CdSeSn3Te3 (Pmmm) | PW91 | calculated electronic band gap: 0.00 eV
AsGaP2Se6 (R3), 2D sheet, 1L | rVV10 | E_vac − E_VBM: 5.34 eV
InGaAlN3 (P21) | PET-OMat-S (machine-learned potential) | average volume per atom: 12.6 Å^3/atom
YScAl2N4 (Pmmm) | DFT-r2SCAN | average volume per atom: 11.0 Å^3/atom
Ba2Hg3Sr (P-3m1) | DFT-PBEsol | average DOS within approximately ±0.4 eV of the Fermi level: 0.698 states/eV per atom | direction-averaged ωp: 4.343 eV | unscreened plasma energy in the basal plane: 4.327 eV | intraband plasma frequency ωp (E ∥ c): 4.376 eV | orientationally averaged ρλ figure of merit: 16.35 10⁻¹⁶ Ω m² | resistivity–mean free path product in the basal plane: 16.43 10⁻¹⁶ Ω m²
(11-20) AlGa2P3 surface (P3m1), thickness t = 3.8 Å | DFT (LDA) | calculated electronic band gap: 1.83 eV
Ge2S3Se (R-3m) | DFT-PBE | average volume per atom: 21.3 Å^3/atom
(010) B2NbW surface (Amm2), thickness t = 4.8 Å | DFT-PBE | average DOS within approximately ±0.2 eV of the Fermi level: 0.740 states/eV per atom
(010) Al2InO6Sc surface (P21/c), thickness t = 10.3 Å | MACE-MPA-0 (machine-learned potential) | surface formation energy: 0.78 J/m2
otavite (cadmium(II) carbonate) (R-3c) | PBEsol+D3(BJ) | average volume per atom: 11.3 Å^3/atom [experimental value: volume 11.39 Å³/atom (diffraction)]
Mo3S4SeTe (Cm) | r²SCAN+D3(BJ) | cell parameter a: 13.06 Å | cell length b: 3.252 Å | unit-cell edge length c: 9.973 Å | crystallographic density Dx: 5.840 g/cm^3 | avg. NN distance rNN: 2.444 Å | β (conventional cell): 123.3 degrees
(100) AgCuHf4 surface (C2/m), thickness t = 17.0 Å | DFT-PBEsol | avg. NN distance rNN: 2.837 Å | separation of the film's two opposite outermost atomic planes: 14.87 Å | min. internuclear distance: 2.756 Å